Task: estimate the DFT-LDA result for α-LiGaO2 [R-3m].
Answer: calculated band gap Eg 4.00 eV
In experiments on LiGaO2 (Pna21), the band gap is 5.2 eV.

Q: What does HSE06@PBE give for Cd5HgS2Se4 [P3m1, #156] ((0001) biaxial strain, ε = +2.4%)?
A: The calculated band gap Eg is 1.02 eV.

Q: What does GW (G0W0 from PBE) give for Cu2GaScO4 [P-3m1, #164]?
A: The calculated band gap Eg is 2.21 eV.

Q: What does r2SCAN+rVV10 give for WSeTe [P-6m2, #187]?
A: The calculated band gap Eg is 0.76 eV.

Task: estimate the PBE+D3 result for indium monosulfide (InS) [P-6m2, #187].
Answer: calculated band gap Eg 0.73 eV
Experiment gives InS (orthorhombic, Pnnm) a band gap of 1.9 eV.

Task: estimate the MS2 result for TiPdSi2 [Pmn2_1, #31].
Answer: calculated band gap Eg 0.00 eV

Task: estimate the GW (G0W0 from LDA) result for Cs2PtC2 [P-3m1, #164].
Answer: calculated band gap Eg 1.91 eV

Q: What does GW (G0W0 from PBE) give for magnesite (magnesium carbonate) [R-3c, #167]?
A: The calculated band gap Eg is 8.26 eV.

Q: What does DFT (PBE) give for a sheet of Hf3TiSe8?
A: The calculated band gap Eg is 0.24 eV.

Q: What does DFT (PBE) give for SnGeSi14 [P-42m] (-0.8% biaxial strain in the (001) plane)?
A: The calculated band gap Eg is 0.28 eV.

Task: estimate the DFT (PBEsol) result for Sn6O [P-31m, #162] (under 8 GPa pressure).
Answer: calculated band gap Eg 0.00 eV

Task: estimate the AM05 result for InAlN2 [P3m1, #156] (+1.5% axial strain in the [0001] direction).
Answer: calculated band gap Eg 0.47 eV
Experimentally, Al0.5In0.5N (alloy, wurtzite, P63mc) has an optical gap of 2.56 eV (film, sputtered on sapphire, degenerate n-type 10^20-10^21 cm-3, Burstein-Moss shifted).

Task: estimate the DFT (PBEsol) result for β-copper gallium oxide (biaxially strained by -1.5% in the (100) plane, cell otherwise fixed).
Answer: calculated band gap Eg 0.16 eV
Measurements on unstrained CuGaO2 (Pna21) find a band gap of 1.47 eV (powder, diffuse reflectance absorption edge).

Task: estimate the DFT (PBE) result for CdZnSn2O6 [R3] (R3 order with 100% unlike pairs).
Answer: calculated band gap Eg 0.72 eV

Task: estimate the DFT (PBE) result for WMoAl10 [P312, #149] (-1% axial strain in the [1-100] direction).
Answer: calculated band gap Eg 0.00 eV

Task: estimate the revPBE result for Pt3Al [Pm-3m, #221] (+3% strain along the [110] axis, no transverse cell relaxation).
Answer: calculated band gap Eg 0.00 eV

Task: estimate the r2SCAN meta-GGA result for Hg3ZnS2Se2 [Cm, #8] (lattice fixed to that of Cd3ZnS2Se2) (remark: doubtful: the gap is so narrow that the bands may be crossed or inverted).
Answer: calculated band gap Eg 0.09 eV

Q: What does DFT (PBEsol) give for half-Heusler ZrNiSn [F-43m]?
A: The calculated band gap Eg is 0.50 eV.
Measurements on it find a band gap of 0.46 eV (activation of high-temperature resistivity).

Task: estimate the PBEsol0 result for C [Fd-3m].
Answer: calculated band gap Eg 5.98 eV
Experiment gives it a band gap of 5.45 eV (diamond).

Task: estimate the PBE0 result for Hf2SnSiO8 [I-4m2, #119].
Answer: calculated band gap Eg 6.19 eV

Task: estimate the HSE06@PBE result for Li2CaGeO4 [I-42m] (-0.5% biaxial strain in the (001) plane).
Answer: calculated band gap Eg 6.16 eV

Q: What does HSE06@PBE give for Ga3Al5N8 [P3m1, #156] (P3m1-type order, 38% pairs of dissimilar atoms)?
A: The calculated band gap Eg is 4.45 eV.

Q: What does DFT (PBE) give for beta-molybdenum disilicide (remark: doubtful: the gap is so narrow that the bands may be crossed or inverted)?
A: The calculated band gap Eg is 0.05 eV.

Q: What does DFT (PBE) give for Si2GeC [Cm, #8]?
A: The calculated band gap Eg is 0.00 eV.

Q: What does SCAN give for La4Zr3O12 [R-3] (-0.5% biaxial strain in the (0001) plane)?
A: The calculated band gap Eg is 4.56 eV.

Q: What does PBE+D3(BJ) give for SnZnO2 [P4mm, #99]?
A: The calculated band gap Eg is 1.46 eV.

Task: estimate the vdW-DF-cx result for Ge11Si [P3m1, #156].
Answer: calculated band gap Eg 0.00 eV

Q: What does GW (G0W0 from PBE) give for 4H-SiC [P63mc] (-0.5% biaxial strain in the (0001) plane)?
A: The calculated band gap Eg is 3.04 eV.
In the lab, unstrained SiC (4H polytype, P63mc) shows a band gap of 3.26 eV.

Q: What does r2SCAN meta-GGA give for KNaPdF4 [Fmm2, #42]?
A: The calculated band gap Eg is 0.00 eV.

Q: What does DFT (PBE) give for CdHg4Se5 [I-4m2, #119] (lattice fixed to that of CdHg4S5)?
A: The calculated band gap Eg is 0.00 eV.

Q: What does DFT-LDA give for a sheet of In3GaSe3S?
A: The calculated band gap Eg is 1.31 eV.

Q: What does HSE06@PBE give for AlB3N4 [Pmm2, #25] (under 0.5 GPa pressure)?
A: The calculated band gap Eg is 3.86 eV.